First-principles data

Q: What does r²SCAN give for Fe2Ni9As (P4/mmm)?
A: The magnetic moment per atom is 1.0 μB/atom.

Q: What does HSE06+D3 give for AgNCO (No. 11) (remark: doubtful: it relaxed to a cell whose proportions differ from the given one's by over 8%)?
A: The volume per atom is 16 Å³ per atom.
When it is measured, the volume is 14.89 Å³/atom (diffraction).

Q: What does r²SCAN give for Fe6In2SnSb (No. 187) (cell parameters taken from Pd6In2SnSb)?
A: The avg. NN distance r_NN is 2.536 Å and the average Fe-site bond length (11 nearest neighbors) is 2.825 Å.

Task: estimate the r²SCAN result for Li4CuBr5 (R3m) (+2% uniaxial strain along [11-20], other dimensions held).
Answer: electron effective mass m* 0.38 m₀

Task: estimate the GGA-PBEsol result for Pb2Mg2SSe3 (No. 99).
Answer: harmonic average of the effective mass of holes over crystal directions 0.319 m₀

Q: What does EAM (force field) give for Fe2Co3Cu3 (P-4m2)?
A: The volume per atom is 12 Å³ per atom.

Task: estimate the GGA-PBEsol result for TiRuFeGe (No. 216).
Answer: volume per atom 13 Å³ per atom

Q: What does AM05 give for InBi2S4 (Pbam) (remark: doubtful: it includes the strain energy of another functional's geometry)?
A: The enthalpy of formation is -0.3 eV/atom.

Task: estimate the PET-OMat-S (machine-learned potential) result for Pb2CdSnTe4 (Cmme).
Answer: volume per atom 33 Å³ per atom

Task: estimate the SCAN result for NbW4CrN6 (No. 187) (FM ordering).
Answer: density of states N(E) averaged over approximately E_F ± 0.4 eV 0.622 states/eV per atom and largest local magnetic moment (spin contribution) 0.000 μB

Q: What does GGA-PBEsol give for Ni5Cu (No. 187) (under biaxial strain of +1.5% in the (0001) plane)?
A: The magnetic moment per atom is 0.5 μB/atom.

Task: estimate the DD-PBE0 result for KTlO (No. 12).
Answer: calculated minimum vertical band gap 2.944 eV

Q: What does LDA give for PdTe2Br6 (No. 2) (under an applied pressure of 6 GPa) (remark: doubtful: the gap is so narrow that the bands may be inverted)?
A: The electron effective mass m* is 0.39 m₀.

Q: What does optB88-vdW give for Ba2NiPtRu2Ge4 (No. 115) (+2.25% equibiaxial strain in (001), other strain components zero)?
A: The density of states N(E) averaged over approximately E_F ± 0.2 eV is 0.419 states/eV per atom.

Task: estimate the PET-OMat-S (machine-learned potential) result for Rb4ZrTiBi4 (No. 23).
Answer: enthalpy of formation -0.3 eV/atom

Task: estimate the MACE-MPA-0 (machine-learned potential) result for NbCuAl (No. 74).
Answer: compression modulus 136 GPa

Task: estimate the GGA-PBEsol result for calcium metatantalate (No. 123).
Answer: enthalpy of formation -3.1 eV/atom

Task: estimate the PBEsol+D3(BJ) result for AgSn (No. 99) (remark: doubtful).
Answer: density of states N(E) averaged over approximately E_F ± 0.2 eV 0.327 states/eV per atom

Q: What does TASK give for C4O2Se4 (No. 14) (cell parameters taken from C4O2S4)?
A: The calculated energy gap is 3.0 eV.

Task: estimate the WC result for Ni2Se3 (No. 148).
Answer: density of states N(E) averaged over approximately E_F ± 0.2 eV 0.598 states/eV per atom

Task: estimate the r²SCAN result for Cr5Ge3C (No. 193) (-1.2% uniaxial deformation along [0001]).
Answer: magnetic moment per atom 0.8 μB/atom

Q: What does GAM give for LiGeBiTe3 (No. 156)?
A: The calculated minimum vertical band gap is 1.174 eV.

Task: estimate the SevenNet-0 (machine-learned potential) result for RuCu3Al6 (No. 156).
Answer: enthalpy of formation -0.3 eV/atom

Task: estimate the sX-LDA result for C14H12N2O4 (No. 2) (under an applied pressure of 6 GPa).
Answer: calculated minimum vertical band gap 2.958 eV